## CdHg2Se2Te(100) surface [Cmc21], thickness t = 13.2 Å
PBEsol results
ionization potential: 5.3 eV

## TaNbMo2Co10Al2 [Imm2]
r2SCAN+rVV10 results
volume per atom: 12 A^3/atom

## rhombohedral perovskite LaGaO3, Ti at the Ga position, 12.5% Ti-doped
HSE06 results
computed largest energy gap near the Fermi level: 3.130 eV
computed occupied-unoccupied gap: 2.647 eV
cell spin magnetic moment: 1 μB
largest on-site spin moment: 0.725 μB
observed: undoped LaGaO3 (orthorhombic perovskite, Pnma): band gap 4.4 eV

## CuRe2Co3Si3 [Amm2]
r2SCAN results
density ρ: 10.77 g/cm³
mean distance to the closest neighbouring atom: 2.289 angstrom
a-axis length: 3.686 angstrom
length of lattice vector b: 10.23 angstrom
lattice constant c: 5.698 angstrom
average distance from Re to its 15 nearest neighbors: 2.746 angstrom

## BaZnAlSi2 [I-4m2]
PBEsol results
volume per atom: 20 A^3/atom

## CaIr2Si [I41/amd], neutral Ca vacancy, 32-atom cell
r2SCAN results
mean outward NN displacement Δr around the defect: -0.084 angstrom
maximum change in position of a host atom: 0.586 angstrom

## V2TiMoS8 [Pmm2], Pb at the vanadium position (site 2 of 2), 1 out of 4
rVV10 results
ΔE_sub: 5.2 eV

## PbSeO4 [P21/c]
HISS+SOC results
computed min. direct gap: 5.566 eV
observed: band gap 4.3 eV (powder, diffuse reflectance)

## ZrSc3N4 [Pm-3m], P at the N position (next to 6 Sc), 1 out of 16
revTPSS results
DOS within ~0.4 eV of E_F: 0.156 states/eV per atom

## ScIn5N6 [P31m], C at the N position (site 2 of 3), 1 out of 18
PBEsol results
cell spin magnetic moment: 1 μB
largest on-site spin moment: 0.439 μB

## Cs3RbK2Sb2 [P3m1], Ca at the K position (site 1 of 2), 1 out of 8
PBEsol results
remark: doubtful: the moment doesn't fit the electron count, so bands are partly filled on this k-mesh
cell spin magnetic moment: 0.750 μB
largest on-site spin moment: 0.097 μB

## C14 TiZn2(10-10) surface [P63/mmc], thickness t = 8.6 Å
PBEsol results
magnetic moment per atom: 0.4 μB/atom

## FeNiB2 [P21/m]
LDA results
DOS within ~0.2 eV of E_F: 0.462 states/eV per atom

## GaAlInN3 [Cc]
PBEsol results
remark: doubtful
hole conductivity effective mass (directional harmonic mean): 0.419 mₑ

## delafossite AgInO2
HISS results
computed largest energy gap near the Fermi level: 2.514 eV
computed occupied-unoccupied gap: 2.514 eV
observed: band gap 2.05 eV (3-layer polytype, powder, diffuse reflectance)

## La3MnGaS7 [P63], neutral O at an interstitial site, 24-atom host supercell, chemical potentials taken from the elemental phases
r2SCAN+rVV10 results
remark: not the ground state
defect formation enthalpy ΔH_f: -0.7 eV

## YCo2Ge2(100) surface [P4/nmm], thickness t = 6.0 Å
HSE06 results
computed band-gap energy: 0.0 eV

## AgP2BiSe6 [R-3], freestanding sheet, 2-layer
rev-vdW-DF2 results
ionization potential: 5.7 eV

## MgLa2Co2 [C2/m]
TM results
remark: doubtful: it includes the strain energy of another functional's geometry
E_f: 0.0 eV per atom

## MgYNi4 [F-43m], neutral Ni-on-Y antisite, 24-atom cell
HSE06 results
DOS within ~0.4 eV of E_F: 0.678 states/eV per atom

## CrMoF6 [R-3], neutral Mo monovacancy, 32-atom simulation cell
r2SCAN+rVV10 results
cell spin magnetic moment: 18 μB
largest on-site spin moment: 2.604 μB

## Cs2UBr6 [Fm-3m], Gd at the U position, 1 out of 4
r2SCAN results
remark: doubtful: the result may have an error that comes from the set-up or the analysis
computed largest energy gap near the Fermi level: 0.880 eV

## As14Au2Te19 [P1], far configuration
HSE06 results
computed occupied-unoccupied gap: 0.000 eV

## K3BAs2 [C2/c], (110) surface, 19.0 Å film
PBEsol results
computed band-gap energy: 1.3 eV